First-principles data

Q: What does G0W0 with spin-orbit coupling give for InSbSe in Pnma, no. 62?
A: The theoretical band gap Eg is 1.37 eV.

Q: What does r2SCAN meta-GGA give for the (10-12) surface plane of MnCoGe in P6₃mc, no. 186?
A: The specific surface energy is 1.29 J/m^2.

Q: What does r2SCAN meta-GGA give for the (312) surface plane of Ta₇Nb₈C₁₆Bi in P-1, no. 2?
A: The specific surface energy is 1.34 J/m^2.

Task: estimate the r2SCAN meta-GGA result for the (101) surface plane of α″-Fe₈N.
Answer: vacuum work function 5.02 eV

Q: What does HSE06 hybrid DFT give for Hg₂Cd₂ZnSe₅ in C2, no. 5?
A: The theoretical direct band gap is 0.90 eV.

Task: estimate the HSE06 hybrid DFT result for HgCd₃Se₄ in Pmn2₁, no. 31.
Answer: theoretical direct band gap 1.14 eV and theoretical band gap with SOC 1.01 eV

Task: estimate the GGA-PBEsol result for Co₄GaGe₃ in R3, no. 146.
Answer: bulk modulus B 186 GPa

Q: What does r2SCAN meta-GGA give for the (121) surface plane of MnPd₄ in I4/m, no. 87 (remark: on (121))?
A: The r2SCAN H₂S(g) dissociative chemisorption barrier is 0.00 eV.

Q: What does HSE06 hybrid DFT give for Ag₂BeSiS₄ in I-4, no. 82?
A: The V/N is 19.2 Å^3/atom.

Task: estimate the r²SCAN+U result for a neutral O vacancy in Ni3Fe4(PO4)6 in P-1 (O-rich).
Answer: formation energy 3.86 eV

Q: What does r²SCAN+rVV10 give for ScCdSn in I4/mmm, no. 139?
A: The mass density is 6.78 g/cm3, the decomposition energy (negative if stable) is 27 meV/atom, the cohesion energy is 3.48 eV atom⁻¹ and the total DOS at the Fermi energy is 0.28 per eV per atom.

Q: What does r²SCAN+rVV10 give for AgCuHgSnSe₄ in I-4, no. 82 (elements: metals)?
A: The lowest antisite pair formation energy is 0.17 eV.

Task: estimate the an estimate of Ce³⁺'s light (r²SCAN+U ΔSCF and a learned potential's force constants) result for BaZn₂Si₂O₇ in Cmcm, no. 63.
Answer: estimated ΔE_Stokes(Ce³⁺) 0.41 eV and estimated FWHM of each of the two Ce³⁺ emission bands at 300 K 252 meV

Q: What does r2SCAN meta-GGA give for the (11-21) surface plane of ZrCoGa in P-62m, no. 189 (remark: on the ZrCo side of (11−21), with the saddle 0.56 eV below the gas)?
A: The r2SCAN NH₃(g) dissociative chemisorption barrier is 0.00 eV.

Task: estimate the r2SCAN meta-GGA result for CuPt-ordered GaAlAs₂.
Answer: bulk modulus B 74 GPa

Q: What does r2SCAN meta-GGA give for Mg3Rh4Sn in Im-3m?
A: The bulk modulus B is 150 GPa.

Q: What does r²SCAN+rVV10 give for CaLa₂Te₃ in P-3m1, no. 164?
A: The formation energy from the elements is -1.85 eV atom⁻¹.

Q: What does derived from HSE06, and from the study of doping limits (r²SCAN, against HSE06's band edges) give for Sr₂NdTaO₆ in P2₁/c, no. 14?
A: The energy span from the hole-doping limit to the electron-doping limit is 2.66 eV.

Task: estimate the r2SCAN meta-GGA result for the (001) surface plane of Ca₁₃Al₁₄ in C2/m, no. 12.
Answer: specific surface energy 0.84 J/m^2

Task: estimate the r²SCAN+rVV10 result for Zr₂Te₃ in R-3, no. 148.
Answer: modulus of rigidity (G) 38 GPa and modulus of elasticity in tension 93 GPa

Q: What does r2SCAN meta-GGA give for ZrTc in Pm-3m, no. 221 (remark: with most of the surface rearranged)?
A: The mean surface energy of the equilibrium morphology is 2.32 J/m^2, the proportion of the equilibrium particle surface occupied by the dominant facet type is 74 %, the flatness of the minimum-surface-energy crystal shape is 1, the Wulff shape elongation is 1, the Wulff crystal sphericity is 0.97 and the energy of formation for a particle 5 nanometres in size is -0.084 eV atom⁻¹.

Q: What does r2SCAN meta-GGA give for InAlO₃ in R-3, no. 148?
A: The total magnetic moment per atom is 0.00 μB per atom.

Task: estimate the r²SCANh result for a neutral missing Cd atom (v(Cd)) in cubic cadmium(II) sulfide in F-43m, no. 216.
Answer: change in total supercell magnetisation on introducing a vacancy 0.00 μ_B

Task: estimate the r2SCAN meta-GGA result for the (001) surface plane of Hf₄ZrN₆ in Cmcm, no. 63.
Answer: specific surface energy 1.61 J/m^2